Computed values

Compound & Symmetry & experiment & Theory & Volume [Å³/atom] \\
\hline
beta-H2NiO2 & - & volume 7.80 Å³/atom (293 K, diffraction) & r²SCAN+rVV10 & 7.4 \\
Br1 Cl5 Cs1 Pd1 Rb1 & Imm2, no. 44 & - & DFT (r2SCAN) & 29.6 \\
titanium tin fluoride (TiSnF8) & Cmmm, no. 65 & - & DFT (LDA) & 11.6 \\
scandium gallium nitride (ScGaN2) & Pmc21, no. 26 & - & DFT (PBEsol) & 12.6 \\
As2 Bi1 P1 Pd4 Sr2 & P4mm, no. 99 & - & MACE-MPA-0 (machine-learned potential) & 21.4 \\
Ag1 Cs1 I6 Rb1 Sb1 & P4mm, no. 99 & - & LAK & 46.2 \\
Hf1 O8 Si2 Sn1 & Imm2, no. 44 & - & MACE-MPA-0+D3(BJ) (machine-learned potential) & 10.1 \\
titanium chloride (TiCl4) & P2/c, no. 13 & TiCl4 (P21/c): volume 29.62 Å³/atom (150 K, diffraction) & PBE+D3(BJ) & 24.8 \\
cesium rubidium calcium arsenide (CsRb4Ca2As3) & I4/mmm, no. 139 & - & DFT (PBE) & 37.9 \\
smithsonite (ZnCO3) & R-3c, no. 167 & volume 9.39 Å³/atom (diffraction) & DFT (PBE) & 9.8 \\
As3 B4 N1 & P-43m, no. 215 & - & DFT (PBEsol) & 11.4 \\
FeCo3PdNi3 intermetallic & P-4m2, no. 115 & - & PET-OMat-S (machine-learned potential) & 11.5 \\
bct C & I4/mmm & C (Fd-3m): volume 5.67 Å³/atom (diffraction) & SCC-DFTB+LJ (tight binding) & 6.1 \\
Fe2 Ge1 Si1 & P21, no. 4 & - & SevenNet-0 (machine-learned potential) & 11.8 \\
B1 Ge1 Li1 O4 & I-4, no. 82 & volume 9.99 Å³/atom (diffraction) & DFT (r2SCAN) & 10.0 \\
scandium aluminum nitride (ScAlN2) & P3m1, no. 156 & - & DFT (PBE) & 12.6 \\